Simulation summary

crystal	symmetry	measured	theory	atomic volume [Å3/atom]
AgGaSeS	I212121, orthorhombic	-	PBEsol+D3	22.1
Ge3SSeTe	Cm	-	MACE-MPA-0 (machine-learned potential)	25.1
Mn3AlC	Pm-3m, cubic	-	GGA-PBE	11.0
arsenopyrite iron sulfarsenide	-	volume 14.62 Å³/atom (diffraction)	LDA	13.6
ZrSn2	Fddd, orthorhombic	-	GGA-PBE	23.0
alpha-cristobalite germania	-	GeO2 (P42/mnm): volume 9.20 Å³/atom (diffraction)	PBE+D3	14.9
CoAg	P4/nmm, tetragonal	-	PET-OMat-S (machine-learned potential)	14.4
La2Pt2BiSb	P-4m2	-	MACE-MPA-0+D3(BJ) (machine-learned potential)	26.2
Ga4S3Te3	Cm	-	PBE+D3(BJ)	22.8
Mo2Co2Ni	I4/mmm, tetragonal	-	PET-OMat-S (machine-learned potential)	12.8
bcc Fe	Im-3m	volume 11.84 Å³/atom (diffraction)	EAM (force field)	11.6
Ti3W2Si3	P63/mcm, hexagonal	-	GGA-PBE	15.3
ZnPTe3	C2/m	-	PET-OMat-S+D3(BJ) (machine-learned potential)	27.6
corundum-type titanium sesquioxide	-	volume 10.44 Å³/atom (diffraction)	CHGNet 0.3.0 (machine-learned potential)	10.6
HfSn2S5Se	Cm	-	PET-OMAD-S+D3(BJ) (machine-learned potential)	21.5
pseudobrookite magnesium dititanate	-	volume 11.37 Å³/atom (diffraction)	LDA	11.0